Within HSE, BaScAuTe₃ (P2₁/m) is found to have a computed band gap of 0.7 eV.

Ca₄Cl₃FAt₄ (I4̄2m) was studied in PET-MAD-S 1.6+D3(BJ) (machine-learned potential) (remark: doubtful: it relaxed to a cell whose proportions differ from the given one's by over 8%; without LO-TO splitting), where its highest optical phonon frequency at Γ equals 275 1/cm.

Be2SnGeAs4 (I-4) (+1% biaxial strain in the (001) plane) was studied in GGA-PBEsol, where its computed minimum direct band gap equals 0.822 eV.

Within PET-OMAD-S (machine-learned potential), MgZnO2 (P4/nmm) (+3% uniaxial strain along [100]) is found to have a mean atomic volume of 10 Å³ per atom.

Within r²SCAN+rVV10, Li₃ScAs₂ (P3̄m1) is found to have a D(E) averaged from about 0.2 eV below to about 0.2 eV above EF of 0.032 states/eV per atom.

MgInBr₂Cl (P4/mmm) (uniaxial strain ε = +1% along [110]) was studied in LDA, where its computed band gap equals 2.4 eV.

In experiments on KOsF6 (R-3), the volume is 15.14 Å³/atom (diffraction). Within r²SCANh, KOsF₆ (R3̄) is found to have a mean atomic volume of 15 Å³ per atom.

AlRhF₆ (R3̄) was studied in WC (remark: doubtful), where its reciprocal of the direction-averaged inverse hole effective mass equals 6.508 mₑ.

Sb₂S₂Te (C2/m) was studied in PET-OMAD-S+D3(BJ) (machine-learned potential), where its maximum phonon frequency at Γ (simulation cell) equals 267.1 1/cm.

Within GFN1-xTB (tight binding), InAlPAs (Pmm2) (uniaxial strain ε = -0.75% along [001]) is found to have a mean atomic volume of 24 Å³ per atom.

Within N12, fluorite CaF₂ (under biaxial strain of +2% in the (110) plane) is found to have a strain energy of 3.643 meV/atom and a mean in-plane stress (negative in compression) of 2.738 GPa.

CdAlSbS (R3m) was studied in GGA-PBEsol, where its c33 equals 100.9 GPa, its c44 equals 19.65 GPa, its ν (Hill average) equals 0.311, its longitudinal sound velocity vl (polycrystalline) equals 4.351 km/s, its speed of sound (shear waves, polycrystal) equals 2.278 km/s and its elastic Debye temperature θD equals 253.4 K.